Ba2Se3(010) surface (space group Cmc2_1, no. 36), 8.8 Å film by GGA-PBEsol => average distance from each atom to its closest neighbor 2.893 Å, separation of the film's two opposite outermost atomic planes 5.502 Å, smallest interatomic separation 2.748 Å
HfPd3Al2 (space group P-3m1) by GGA-PBEsol => incompressibility 169 GPa
Au9Sn (space group C2/m), (100) surface, 18.6 Å film by GGA-PBEsol => surface energy γ 1.11 J/m^2
Li4SrAs2 (space group R-3m), Bi substituting for As, 1 in 14 by optB88-vdW (remark: doubtful: it includes the strain energy of another functional's geometry) => energy of substitution 1.00 eV
Ga7P6As (space group R3), neutral P vacancy (site 2 of 2), 28-atom cell, from the pure elements by PET-OMat-S (machine-learned potential) => defect formation enthalpy ΔHf 3.12 eV
V2Sn (space group I4/mmm) by LDA (remark: doubtful: it includes the strain energy of another functional's geometry) => formation energy -0.11 eV atom⁻¹
PdNiSb (space group F-43m, no. 216), Pb_{Sb} center, 1 in 8 by HISS => density of electronic states g(E) within roughly 0.4 eV on either side of the Fermi level 0.438 states/eV per atom
HgZn2Se3 (space group Cc, no. 9) by OFR2 => mh* (harmonic average over directions) 0.139 m_e
NbCr2Se6 (space group C2/m, no. 12), free-standing 2D crystal, 1 layer by r2SCAN+rVV10 => cleaving energy 0.40 J/m^2
AgInSTe (space group I2_12_12_1, no. 24), Al_{In} center, 1 in 8 by r²SCAN => calculated width of the largest electronic gap close to EF 0.794 eV, calculated HOMO-LUMO gap 0.794 eV
CuNb2O6 (space group P-1), Ag substituting for Cu, 1 in 4 by r²SCAN (remark: not the ground state) => lattice parameter along the a axis 3.843 Å, lattice parameter b 5.185 Å, lattice constant c 6.535 Å, average distance from the impurity site to the 4 nearest atoms 2.139 Å, volumetric strain based on volume per atom 1.498 %
Y4NiRu3Ga (space group Cm) by HSE (remark: doubtful: it includes the strain energy of another functional's geometry) => mixing enthalpy with respect to C2/m Y4Ni4Ga and C2/m Y4Ru4Ga -6.796 meV per atom
CuInSn (space group P4_2/mmc, no. 131) by MACE-MPA-0 (machine-learned potential) => volume 22.6 Å^3/atom
K4AgCl5 (space group I4, no. 79) by PET-MAD-S 1.6 (machine-learned potential) => lowest q = 0 optical phonon frequency ν_opt (minus sign if imaginary) 51.87 cm-1
silver indium diselenide (space group R-3m, no. 166), Hg_{Ag} center, 1 in 7 by optB88-vdW => density of electronic states g(E) within roughly 0.4 eV on either side of the Fermi level 0.327 states/eV per atom
CaMg2P2O8(10-11) surface (space group P-3, no. 147), 3.8 Å film by r²SCAN => surface energy γ 0.57 J/m^2
La6As2S (space group C2/m, no. 12) by r²SCAN => ρ 6.099 g/cm^3, average distance from each atom to its closest neighbor 2.983 Å, lattice parameter along the a axis 14.13 Å, lattice parameter b 4.153 Å, lattice constant c 9.432 Å, lattice angle β of the conventional cell 92.41 °
Ag2V3S6Te (space group P-62m, no. 189) by r²SCAN => lattice parameter along the a axis 5.531 Å, lattice constant c 8.044 Å [measured: a = 5.535, c = 8.025 Å (293 K, X-ray diffraction)]
Zr2CoNi (space group P21/m), (010) surface, 8.0 Å film by GGA-PBEsol => work function Φ 4.06 eV
Sr2Au4Zn3Ga (space group C222), Al substituting for Zn (4-fold site), 1 in 9 by AM05 => density of electronic states g(E) within roughly 0.4 eV on either side of the Fermi level 0.421 states/eV per atom
Y5Ir2, (001) surface slab, about 7 Å thick, with Ru for the outermost Ir by HSE12+SOC => calculated E_gap 0.00 eV
Ga6PAs5 (space group Pmm2), Fe substituting for Ga (site 1 of 4), 1 in 24 by HSE => calculated width of the largest electronic gap close to EF 0.816 eV, calculated HOMO-LUMO gap 0.816 eV, M_tot per cell 5 μ_B, max. atomic spin moment ms 3.721 μ_B
InFeB2O6 (space group R-3, no. 148), Zn_{In} center, 1 in 4 by HSE (remark: not the ground state) => M_tot per cell 19 μ_B, max. atomic spin moment ms 4.233 μ_B
Ta2Pd4Au3(100) surface (space group C2/m, no. 12), 8.4 Å film by HSE (remark: doubtful: it includes the strain energy of another functional's geometry) => surface energy γ 2.33 J/m^2